Calculated properties

Formula; Symmetry; System; Functional; Result; measured
Na₃OI; P6₃/mmc; -; r2SCAN+rVV10; "D_calc 3.38 g cm⁻³; energy relative to the most stable decomposition products 11 meV per atom; cohesive energy per atom 2.97 eV per atom"; -
Rh₃Zn₂Sb; P3̄m1; (101̄2) face; r²SCAN; surface energy σ 1.23 J/m²; -
BaSn₃O₄; P6̄2c; -; r²SCAN; ε_elec from r2SCAN 5.50; -
Hf3C2O; C2/m; (10-2) surface; r²SCAN; surface energy σ 1.88 J/m²; -
Ag(NO₃)₂; C2/c; double counting: following, kelvin: 600; r2SCAN+DMFT at 600 K; magnetic-ion character at the poorer band edge in DMFT, set to 0 if gapless or if a wide band determines the gap 44 %; -
Ti3Ru4Si; R-3m; element: Ru; r2SCAN, initial state alone; "average Ru 3d5/2 binding energy in the initial-state approximation 279.42 eV; range of initial-state Ru 3d5/2 binding energies across sites 0.09 eV"; -
BiSb; R3m; -; r2SCAN+D4; "shear modulus of elasticity 21 GPa; Young's modulus E 53 GPa"; -
CdZnSn₂As₄; I4̄; (001) face; r²SCAN; surface energy σ 0.68 J/m²; -
SmGa₂; P6/mmm; -; PBEsol; heat of formation -0.73 eV per atom; formation enthalpy -221.1 kJ/mol (high-temperature direct synthesis calorimetry)
PbSnTeSe; R3m; -; r2SCAN+rVV10; "D_calc 7.29 g cm⁻³; energy relative to the most stable decomposition products 26 meV per atom; cohesive energy per atom 3.40 eV per atom"; -
SrCu₆Si₂; P4/mmm; (001) face; r²SCAN; "ΔE_H* (r2SCAN) -0.28 eV; r2SCAN-calculated adsorption energy E_ads for CH₃ 0.34 eV; E_ads(H) − E_ads(CH₃) (r²SCAN) -0.63 eV"; -
ZrCoCd; Cmcm; -; r²SCAN; "D_calc 8.07 g cm⁻³; energy relative to the most stable decomposition products 18 meV per atom; cohesive energy per atom 4.03 eV per atom; N(E_F) 0.48 per eV per atom"; -